crystal  space group  case  theory  result  expt.
WMoSe4  P-6m2, hexagonal  -1.5% (0001) biaxial strain  PBE0  computed band gap Eg 2.0 eV  Mo0.5W0.5Se2 (monolayer, P63/mmc): optical gap 1.57 eV (monolayer, 300 K, photoluminescence)
NbMo2ReS8  P-6m2, hexagonal  -1.5% biaxial strain parallel to (0001), zero out-of-plane strain  PBE+D3(BJ)  average nearest-neighbor distance 2.405 Å; minimum distance from Re to its nearest neighbors 2.389 Å; longest center-to-vertex distance in the Re coordination polyhedron 2.389 Å  -
wurtzite AlSb  -  -3% (0001) biaxial strain  DFT (LDA)  conduction-band effective mass 0.27 m0  unstrained AlSb (zincblende, F-43m): electron mass 0.39 m_e (X minimum)
TaWMoP3  Cm, monoclinic  -3% (100) biaxial strain  PET-MAD-S 1.6 (machine-learned potential)  V/N 14 Å^3/atom  -